How well do first-principles methods describe WC-type RuB?

### Bulk modulus
| source | value | notes |
|---|---|---|
| PBEsol | 333 GPa | calculated |
| PET-OMAD-S (machine-learned potential) | 302.5 GPa | calculated |
| r²SCAN+rVV10 | 331 GPa | calculated |
| r2SCAN | 325 GPa | calculated |
| expt. | 261 GPa | powder |

### Lattice constant a
| source | value | notes |
|---|---|---|
| r2SCAN | 2.857 Å | calculated |
| expt. | 2.851 Å | experimental value quoted from the source's ref. 10 |
| expt. | 2.852 Å | WC type |

### Lattice constant c
| source | value | notes |
|---|---|---|
| r2SCAN | 2.845 Å | calculated |
| expt. | 2.855 Å | WC type |